Computed values

- Cs2Ba2Zn3P4 [P-3m1], (10-10) surface: r2SCAN specific surface energy 0.4 J m⁻²
- ZnIn$_{6}$Al$_{2}$SnN$_{10}$ [P1]: r2SCAN atomic volume 14 Å^3/atom
- Ga$_{15}$RuN$_{16}$ [Cm]: r2SCAN atomic volume 11 Å^3/atom
- AgCuZnSnO$_{4}$ [I$\bar{4}$]: r²SCAN+rVV10 formation enthalpy -1.0 eV atom⁻¹
- Mg$_{4}$PoSe$_{3}$ [P$\bar{6}$m2], elements: metals: r²SCAN+rVV10 lowest formation energy of an A$_{B}$ + B$_{A}$ antisite defect pair 7.00 eV
- Bi$_{12}$AlO$_{20}$ [I23]: r²SCAN+rVV10 shear modulus G 33 GPa, modulus of elasticity in tension 85 GPa
- LiRhCdSn [R-3m]: r²SCAN+rVV10 atomic volume 17 Å^3/atom
- Al$_{2}$GeSiAs$_{2}$O$_{12}$ [Cmm2]: DD-r²SCANH with spin-orbit coupling DD-r2SCANH minimum direct gap minus fundamental gap 0.00 eV
- LiCa3AlAs2S2 [P2/m]: r²SCAN+rVV10 shear modulus G 44 GPa, modulus of elasticity in tension 105 GPa
- VCrB$_{3}$ [Cmcm]: r2SCAN shear modulus G 225 GPa, modulus of elasticity in tension 523 GPa
- Mg4As2O [I4/mmm], (103) surface: r²SCAN+rVV10 specific surface energy 1.1 J m⁻²
- BaMgGe [P4/nmm]: r2SCAN atomic volume 29 Å^3/atom [experiment: volume = 28.42 Å³/atom (diffraction)]
- chalcopyrite CdSiAs$_{2}$: r2SCAN shear modulus G 35 GPa, modulus of elasticity in tension 89 GPa
- Ba24AgN8F23 [P1], (110) surface: r2SCAN specific surface energy 0.3 J m⁻²
- WTc$_{2}$Ge [Fm$\bar{3}$m]: r2SCAN D$_{calc}$ 12.98 g/cm3, formation energy with respect to competing phases -7 meV per atom, cohesive energy E$_{c}$ 6.19 eV atom⁻¹, density of states at the Fermi level 0.28 per eV per atom
- CoNi2Al3Si4 [I4/mmm], (112) surface, no spin: r2SCAN electron work function 4.5 eV